MgCdZn2O4 (space group P1)
functional: SevenNet-0 (machine-learned potential)
Voigt–Reuss–Hill shear modulus: 28.75 GPa
Hill Young's modulus EH: 79.10 GPa
highest Gamma-point phonon wavenumber of the calculated cell: 564.8 cm-1
ΔE vs. Pm order: -0.118 meV atom⁻¹

CuIn2Te4 (space group I-4)
functional: MACE-MPA-0 (machine-learned potential)
Voigt–Reuss–Hill shear modulus: 9.76 GPa
Hill Young's modulus EH: 25.48 GPa
elastic modulus C11: 28.34 GPa
elastic modulus C12: 18.65 GPa
elastic modulus C13: 17.97 GPa
elastic modulus C33: 31.48 GPa

IrCuAl6 (space group P-6m2)
functional: PET-MAD-S 1.6 (machine-learned potential)
Voigt–Reuss–Hill shear modulus: 16.24 GPa
Hill Young's modulus EH: 46.61 GPa
elastic modulus C11: 151.4 GPa
elastic modulus C12: 148.5 GPa
elastic modulus C13: 63.70 GPa
elastic modulus C33: 220.6 GPa

trigonal Hf₂TiC₂N (space group P3m1, No. 156)
functional: PET-MAD-S 1.6 (machine-learned potential)
Voigt–Reuss–Hill shear modulus: 173.3 GPa
Hill Young's modulus EH: 416.9 GPa
elastic modulus C11: 463.0 GPa
elastic modulus C12: 121.7 GPa
elastic modulus C13: 125.2 GPa
elastic modulus C33: 435.8 GPa

C15 HfZn₂
functional: PET-OMat-S (machine-learned potential)
Voigt–Reuss–Hill shear modulus: 65.03 GPa
Hill Young's modulus EH: 163.1 GPa
elastic modulus C11: 190.2 GPa
elastic modulus C12: 70.31 GPa
elastic modulus C44: 68.65 GPa

cubic LuNiBi (space group F-43m, No. 216), at the lattice parameters of LuNiSb
functional: PBE+U
Voigt–Reuss–Hill shear modulus: 59.65 GPa
Hill Young's modulus EH: 151.8 GPa
elastic modulus C11: 210.6 GPa
elastic modulus C12: 61.57 GPa
elastic modulus C44: 51.38 GPa
max. atomic spin moment ms: 0.000 μ_B

γ′-Ni₃Ga
functional: MACE-MPA-0 (machine-learned potential)
Voigt–Reuss–Hill shear modulus: 72.85 GPa
Hill Young's modulus EH: 190.7 GPa
elastic modulus C11: 218.9 GPa
elastic modulus C12: 140.5 GPa
elastic modulus C44: 110.2 GPa
experiment: C11 = 191.1 GPa (rectangular parallelepiped resonance), C12 = 123.2 GPa (rectangular parallelepiped resonance), C44 = 107.5 GPa (rectangular parallelepiped resonance)

Nb
functional: GFN1-xTB (tight binding)
Voigt–Reuss–Hill shear modulus: 36.04 GPa
Hill Young's modulus EH: 96.43 GPa
elastic modulus C11: 140.9 GPa
elastic modulus C12: 78.17 GPa
elastic modulus C44: 39.55 GPa
Voigt-Reuss-Hill Poisson ratio ν_VRH: 0.338
experiment: shear modulus = 38 GPa (bcc), Young's modulus = 105 GPa (293 K, isotropic aggregate), C11 = 246.5 GPa (bcc, single crystal, 300 K), C12 = 134.5 GPa (bcc, single crystal, 300 K, adiabatic), C44 = 28 GPa (bcc, single crystal, ultrasonic), Poisson's ratio = 0.38 (bcc, 293 K)

In3Ga2AlAs6 (space group C222)
functional: DFT-r2SCAN
Voigt–Reuss–Hill shear modulus: 36.08 GPa
Hill Young's modulus EH: 91.30 GPa
Voigt-Reuss-Hill Poisson ratio ν_VRH: 0.265
empirically predicted hardness HV: 5.448 GPa
longitudinal wave velocity of the polycrystalline aggregate: 4.655 km s⁻¹

tetragonal LaAlS₃ (space group I-4m2, No. 119), at the lattice parameters of LaAlSe₃
functional: PBE+D3(BJ)
Voigt–Reuss–Hill shear modulus: 19.91 GPa
Hill Young's modulus EH: 50.61 GPa
elastic modulus C11: 87.21 GPa
elastic modulus C12: 25.03 GPa
elastic modulus C13: 11.69 GPa
elastic modulus C33: 66.39 GPa

Sb (space group Pm-3m)
functional: PET-OMat-S (machine-learned potential)
Voigt–Reuss–Hill shear modulus: 27.89 GPa
Hill Young's modulus EH: 67.32 GPa
elastic modulus C11: 132.5 GPa
elastic modulus C12: -8.82 GPa
elastic modulus C44: 13.21 GPa
experiment: Sb (R-3m): shear modulus = 19.3 GPa, Young's modulus = 77.9 GPa (298 K)

monoclinic Sn₄SeSTe₂ (space group P2/m, No. 10), at the lattice parameters of Pb₄SeSTe₂
functional: DFT-PBEsol
Voigt–Reuss–Hill shear modulus: 26.30 GPa
Hill Young's modulus EH: 63.79 GPa
Voigt-Reuss-Hill Poisson ratio ν_VRH: 0.213
longitudinal wave velocity of the polycrystalline aggregate: 3.524 km s⁻¹
shear sound speed (polycrystalline): 2.129 km s⁻¹
Debye temperature (elastic): 225.3 K

FeCo7 (space group Cmm2)
functional: MACE-MPA-0 (machine-learned potential)
Voigt–Reuss–Hill shear modulus: 75.36 GPa
Hill Young's modulus EH: 198.6 GPa
Voigt-Reuss-Hill Poisson ratio ν_VRH: 0.317
longitudinal wave velocity of the polycrystalline aggregate: 5.654 km s⁻¹
shear sound speed (polycrystalline): 2.924 km s⁻¹
Debye temperature (elastic): 437.8 K

Ga2SeS (space group P-6m2)
functional: PBE+D3(BJ)
Voigt–Reuss–Hill shear modulus: 20.40 GPa
Hill Young's modulus EH: 50.93 GPa
elastic modulus C11: 100.8 GPa
elastic modulus C12: 27.61 GPa
elastic modulus C13: 11.92 GPa

tetragonal Sr₂TiMnO₆ (space group P4/mmm, No. 123)
functional: PET-OMat-S (machine-learned potential)
remark: not the ground state
Voigt–Reuss–Hill shear modulus: 102.5 GPa
Hill Young's modulus EH: 249.2 GPa
elastic modulus C11: 269.2 GPa
elastic modulus C12: 79.45 GPa
elastic modulus C13: 80.92 GPa
elastic modulus C33: 297.8 GPa

monoclinic RuCo₃Si₈ (space group C2/m, No. 12)
functional: PET-OMat-S (machine-learned potential)
Voigt–Reuss–Hill shear modulus: 48.52 GPa
Hill Young's modulus EH: 131.9 GPa
Voigt-Reuss-Hill Poisson ratio ν_VRH: 0.359
longitudinal wave velocity of the polycrystalline aggregate: 6.568 km s⁻¹
shear sound speed (polycrystalline): 3.077 km s⁻¹
Debye temperature (elastic): 432.4 K